Ca2ZnGe [Fm-3m]
functional: AM05
Voigt–Reuss–Hill shear modulus: 33.15 GPa
Hill Young's modulus E$_H$: 78.97 GPa
C11: 75.44 GPa
C12: 26.18 GPa
C44: 40.45 GPa
Poisson's ratio ν$_H$ in the Hill approximation: 0.191

MnZnF$_4$ [Pnc2]
functional: PBEsol
remark: not the ground state; without LO-TO splitting
top zone-centre optical mode: 474 cm^-1

gamma-glycine (C2H5NO2) [P31]
functional: DD-r²SCANH
calculated smallest valence-to-conduction band gap at the same k-point: 9.574 eV
expt.: optical gap 4.86 eV (UV-vis transmission)

Sr2CuO2I [R-3m]
functional: evGW@r²SCAN
calculated smallest valence-to-conduction band gap at the same k-point: 4.924 eV

Pt2In [P63/mmc], at 15 GPa
functional: HSE06
atomic volume: 15.7 Å³ per atom

NbMo2CrN2 [P4mm], +3% biaxial strain in the (001) plane
functional: HSE06
remark: doubtful
net magnetic moment μ: 0.40 μB per atom

HfCr$_2$TiN$_2$ [Pm]
functional: PBEsol
average DOS within approximately ±0.2 eV of the Fermi level: 0.689 states/eV per atom
spin polarization P close to the Fermi level: -10.98 %
maximum site-projected spin moment: 0.641 μ_B

Rb$_2$NaBi [P6$_3$/mmc]
functional: HSE06
C33: 18.57 GPa
C44: 6.95 GPa
Poisson's ratio ν$_H$ in the Hill approximation: 0.235
polycrystalline longitudinal sound velocity: 2.407 km s⁻¹
isotropic aggregate V$_S$: 1.416 km s⁻¹
Debye temperature (elastic): 132.4 K

BaSrCrNbO6 [F-43m], spins ferromagnetic
functional: r2SCAN
maximum site-projected spin moment: 2.767 μ_B

YTi$_2$Co$_3$ [P4/mmm]
functional: PBEsol
atomic volume: 14.2 Å³ per atom

SnPb$_2$TeO$_4$Br$_2$ [Amm2], biaxial ε$_∥$ = +2.4%, (100) plane
functional: r2SCAN
average electron effective mass: 0.36 m₀

TaMoNiAl [F-43m]
functional: r2SCAN
compression modulus: 196 GPa